Q: What does DFT-HSE06 give for CsF4Ga (space group P4/mmm)?
A: The computed direct gap E_g,dir is 8.095 eV.

Task: estimate the mBEEF result for HfK2Se3SnTe (space group Pm).
Answer: mean atomic volume 30 A^3/atom

Q: What does DFT-PBEsol give for Mg2NF (space group I41/amd) (+2% biaxial strain in the (110) plane)?
A: The lowest q = 0 optical phonon frequency ν_opt (minus sign if imaginary) is 115.5 cm^-1, the mean phonon thermal conductivity κ_ph at a temperature of 300 K is 12.41 W/m-K, the lattice thermal conductivity κ_⊥ (normal to c) at 300 K is 13.98 W/m-K, the lattice thermal conductivity κ_L along c at 300 K is 9.269 W/m-K and the isotropic average of the lattice thermal conductivity tensor at 300 K in the absence of isotopic disorder is 12.60 W/m-K.

Q: What does DFT-r2SCAN give for Mo2NSn (space group R3m)?
A: The mean atomic volume is 15 A^3/atom.

Task: estimate the PET-OMAD-S (machine-learned potential) result for CGePb2 (space group R3m).
Answer: lowest q = 0 optical phonon frequency ν_opt (minus sign if imaginary) 31.32 cm^-1

Task: estimate the optB88-vdW result for BaCu2P2 (space group I4/mmm).
Answer: near-Fermi-level density of states (DOS, window half-width ≈ 0.2 eV) 0.519 states/eV per atom

Q: What does DFT-PBEsol give for AsNSr6 (space group C2/m) (uniaxially strained by -3% along [100]) (remark: without LO-TO splitting)?
A: The highest phonon wavenumber at q = 0 (without LO–TO splitting) is 285 cm^-1.

Q: What does DFT-r2SCAN give for LaBiO4 (space group I41/a)?
A: The volumetric mass density is 7.604 g/cm³, the average nearest-neighbour interatomic distance is 2.097 Å, the a-axis lattice constant is 5.540 Å, the c is 11.72 Å and the average Bi-site bond length (4 nearest neighbors) is 2.020 Å.

Task: estimate the DFT-PBEsol result for VW (space group Pm-3m) (superlattice with 1/1 periodicity).
Answer: room-temperature resistivity 6 uOhm cm

Q: What does SevenNet-l3i5 (machine-learned potential) give for HfIrNiRh (space group Pmmm) (remark: without LO-TO splitting)?
A: The highest phonon wavenumber at q = 0 (without LO–TO splitting) is 233 cm^-1.

Q: What does DFT-r2SCAN give for BaMg2As2O8 (space group R-3) (at 1.5 GPa)?
A: The mean atomic volume is 13 A^3/atom.

Q: What does DFT (LDA) give for S2Te4Zr3 (space group P3m1) (remark: doubtful: it includes the strain energy of another functional's geometry)?
A: The E_form is -1.1 eV/atom.

Task: estimate the DFT (LDA) result for ordered Zn0.6Cd0.4S0.4Te0.6 (space group Cm) (remark: doubtful: it includes the strain energy of another functional's geometry).
Answer: E_form -0.5 eV/atom

Q: What does vdW-DF3-opt2 give for wurtzite CdO (space group P63mc) (+4.5% biaxial strain in the (10-10) plane, other dimensions held) (remark: without LO-TO splitting)?
A: The highest phonon wavenumber at q = 0 (without LO–TO splitting) is 387 cm^-1.
In the lab, unstrained CdO (rocksalt, Fm-3m) shows a highest zone-centre phonon of 262 cm⁻¹ (infrared measurements).

Q: What does DFT-PBEsol give for CaGa6Pd (space group P4/mmm)?
A: The lowest q = 0 optical phonon frequency ν_opt (minus sign if imaginary) is 46.22 cm^-1.

Q: What does DFT-PBEsol give for Pd3Cu (space group Pm-3m) (remark: without LO-TO splitting)?
A: The highest phonon wavenumber at q = 0 (without LO–TO splitting) is 238 cm^-1.